InNi2La (R-3m) by MS-PBEl -> density of states N(E) averaged over approximately E_F ± 0.2 eV 0.731 states/eV per atom, mean carrier speed at the Fermi energy 4.004 10⁵ m/s
Co2RuNb (P4/mmm) by PET-MAD-S 1.6 (machine-learned potential) -> volume per atom 12.7 Å^3/atom
Hf3S4Te2 (C2/m), biaxially strained by +2% in the (100) plane by rVV10 -> a-axis lattice constant 15.00 Å, lattice constant b 3.814 Å, lattice parameter c 9.084 Å, mass density 6.191 g/cm^3, mean nearest-neighbor separation 2.622 Å, shortest Hf nearest-neighbour distance 2.517 Å
NaBeAs (P63/mmc) by GGA-PBEsol -> volume per atom 18.5 Å^3/atom; vs measured: volume = 18.85 Å³/atom (diffraction)
Pb4MgS5 (Immm) by PET-MAD-S 1.6 (machine-learned potential) -> Hill-averaged shear modulus G_H 20.33 GPa, polycrystalline Young's modulus (Hill) 54.48 GPa, polycrystalline Poisson's ratio ν (Hill average) 0.340, polycrystalline longitudinal sound velocity 3.531 km s⁻¹, transverse sound velocity v_t of the polycrystalline aggregate 1.740 km s⁻¹, Debye temperature from elastic constants 198.8 K
SnZnPb2Te4 (R-3m) by LDA -> formation enthalpy -0.26 eV atom⁻¹
ordered In0.5Al0.5Sb (P-4m2), external pressure of 2 GPa by r²SCAN -> a-axis lattice constant 4.447 Å, lattice parameter c 6.281 Å, mass density 5.152 g/cm^3, mean nearest-neighbor separation 2.692 Å, shortest Sb nearest-neighbour distance 2.661 Å, distance from Sb to its farthest first-shell neighbor 2.785 Å
Ag3TaS3Se (R3m) by GGA-PBEsol -> elastic stiffness coefficient c13 21.84 GPa, elastic stiffness coefficient c33 37.55 GPa, elastic stiffness coefficient c44 19.12 GPa, polycrystalline Poisson's ratio ν (Hill average) 0.293, polycrystalline longitudinal sound velocity 2.968 km s⁻¹, transverse sound velocity v_t of the polycrystalline aggregate 1.607 km s⁻¹
SrSbO3 (R-3) by GGA-PBEsol -> volume per atom 14.3 Å^3/atom
InRuMg2 (P63/mmc) by rSCAN -> density of states N(E) averaged over approximately E_F ± 0.2 eV 0.519 states/eV per atom
ZnRuNbHf (I4/mmm), [001]–[110] shear strain: +1.12% by GGA-PBEsol (remark: without LO-TO splitting) -> maximum zone-center phonon frequency (no LO-TO splitting) 217 cm-1
CoIrRuNb (Pmmm), external pressure of 3 GPa by r²SCAN (remark: without LO-TO splitting) -> maximum zone-center phonon frequency (no LO-TO splitting) 213 cm-1